Formula  Space group  System  Functional  Remark  Result  measured
Pb2CdSn3Te6  P4/mmm  -0.5% uniaxial strain along [110]  PBEsol  -  cell volume per atom 30.9 Å³/atom  -
ZnTe  F-43m  -  PBE0  -  calculated E_g^dir 2.728 eV  band gap 2.25 eV (sphalerite, at Γ)
In2Al3As5  R3m  -3% biaxial strain in the (0001) plane  PBEsol  -  lattice parameter a 4.007 angstrom; lattice parameter c 51.53 angstrom; ρ_calc 4.764 g/cm3; average distance from each atom to its closest neighbor 2.467 angstrom; shortest As–neighbor distance in the first coordination shell 2.439 angstrom; distance from As to its farthest first-shell neighbor 2.621 angstrom  -
PbZnSSe  Amm2  -  rev-vdW-DF2  -  cell volume per atom 23.6 Å³/atom  -
RuIrCo  P3m1  -0.75% equibiaxial strain in (0001)  PBEsol  -  cell volume per atom 12.6 Å³/atom  -
SnPbGeSi3N8  Pm  -2% biaxial strain in the (001) plane  PBE  -  lattice parameter a 7.825 angstrom; unit-cell edge length b 3.066 angstrom; lattice parameter c 8.170 angstrom; ρ_calc 5.615 g/cm3; average distance from each atom to its closest neighbor 1.805 angstrom; shortest Pb–neighbor distance in the first coordination shell 2.077 angstrom  -
Hg2CuTi-type Ti2CoSi  -  -  PET-OMat-S (machine-learned potential)  -  formation enthalpy -0.37 eV atom⁻¹  -
Ga3PSb2  P3m1  -  r2SCAN  -  formation enthalpy -0.25 eV atom⁻¹  -
L10 NiZn  P4/mmm  -  PBE  -  mean ρ_0 × λ over crystal directions 9.982 10⁻¹⁶ Ω m²; in-plane ρλ product 13.45 10⁻¹⁶ Ω m²; ρλ along the c-axis 6.586 10⁻¹⁶ Ω m²; Poisson's ratio (Voigt–Reuss–Hill average) 0.318; polycrystalline longitudinal sound velocity 5.184 km/s; polycrystalline shear wave velocity 2.676 km/s  -
K3PdMnO4  Cmcm  -  PBE+U  -  cell volume per atom 18.4 Å³/atom  -
Co3NiCu2  Cm  +2% [010] uniaxial strain  PBEsol  -  density of electronic states g(E) within roughly 0.2 eV on either side of the Fermi level 1.000 states/eV per atom; spin polarisation in the vicinity of the Fermi level -64.96 %; maximum local spin moment 1.701 μB  -
TiNbCSi  R3m  -  PBE  -  density of electronic states g(E) within roughly 0.2 eV on either side of the Fermi level 0.624 states/eV per atom; average Fermi velocity 3.895 10⁵ m/s  -
ZnO  F-43m  -1.5% biaxial strain in the (110) plane  WC  -  lowest Γ-point phonon frequency excluding acoustic modes (imaginary reported as negative) 390.8 cm-1  -
ordered Sr0.5Ca0.5O  R-3m  -  SevenNet-l3i5 (machine-learned potential)  -  cell volume per atom 15.9 Å³/atom  -
Hf2WVO8  C2/m  -2% biaxial strain in the (001) plane  PBE  -  density of electronic states g(E) within roughly 0.4 eV on either side of the Fermi level 0.428 states/eV per atom; spin polarisation in the vicinity of the Fermi level 64.68 %; maximum local spin moment 2.061 μB; energy relative to the unstrained structure 8.218 meV/atom; mean in-plane normal stress in the tension-positive convention -5.320 GPa  -
ordered W0.5Mo0.5S2  P-6m2  +3% equibiaxial strain in (0001)  PET-OMAD-S+D3(BJ) (machine-learned potential)  -  energy relative to the unstrained structure 27.23 meV/atom; mean in-plane normal stress in the tension-positive convention 8.417 GPa  -
HgSnSTe  R3m  -  MACE-MPA-0 (machine-learned potential)  -  cell volume per atom 27.0 Å³/atom  -
CaMnN2  P6_3/mmc  antiferromagnetic order between adjacent (0001) planes  PBEsol  -  maximum local spin moment 2.597 μB  -
ScIn3O6  R3  -  LAK  -  effective mass of electrons 0.29 m0  -
CoNi3  R-3m  -  r2SCAN  -  magnetic moment 0.98 μB per atom  Co0.25Ni0.75 (alloy, Fm-3m): saturation moment per atom 0.89 μB
In2S2Te  I4_1md  -  r2SCAN  -  cell volume per atom 32.2 Å³/atom  -
SiAsCl  Ima2  -  PBE+D2  -  effective mass of electrons 0.62 m0  -
SrH2  Pnma  on the lattice of BaH2  GLLB-SC  -  calculated E_g^dir 6.970 eV  -
ordered WS1.5Te0.5  Pmc2_1  -1.2% [100] uniaxial strain  HSE06@PBE  -  calculated E_g^dir 1.696 eV  -
sphalerite-type CdTe  -  -  PET-MAD-S 1.6 (machine-learned potential)  -  θ_D from the mean sound velocity 130.9 K  Debye temperature 163 K (sphalerite, 0 K)
RuPtO4  Cmmm  +0.5% uniaxial strain along [010]  PBEsol  -  density of electronic states g(E) within roughly 0.2 eV on either side of the Fermi level 0.616 states/eV per atom; energy relative to the unstrained structure 0.255 meV/atom; uniaxial tensile stress (negative in compression) 1.956 GPa  -
dhcp Al  P6_3/mmc  -  PET-OMat-S (machine-learned potential)  without LO-TO splitting  ω_max(Γ) 302 cm-1  -
W2CoNi  Pmmm  +2.25% biaxial strain in the (001) plane  PBE  -  lattice parameter a 2.730 angstrom; unit-cell edge length b 3.817 angstrom; lattice parameter c 5.265 angstrom; ρ_calc 14.69 g/cm3; average distance from each atom to its closest neighbor 2.621 angstrom; shortest Co–neighbor distance in the first coordination shell 2.632 angstrom  -
SiC  P-6m2  -  RPBE  -  cell volume per atom 9.3 Å³/atom  SiC (R3m): volume 10.36 Å³/atom (diffraction)
Na2AuAgZn2  P-6m2  -  PBEsol  doubtful: it includes the strain energy of another functional's geometry  formation enthalpy -0.04 eV atom⁻¹  -
CeAg2Ga2  I4/mmm  -  PET-OMat-S (machine-learned potential)  -  polycrystalline shear modulus in the Voigt-Reuss-Hill approximation 25.35 GPa; polycrystalline Young's modulus (Hill) 66.64 GPa; elastic stiffness coefficient c11 82.87 GPa; elastic stiffness coefficient c12 33.32 GPa; elastic stiffness coefficient c13 58.09 GPa; elastic stiffness coefficient c33 89.60 GPa  -
Cr12Mn11B6  Fm-3m  -  PBE  -  formation enthalpy -0.18 eV atom⁻¹  -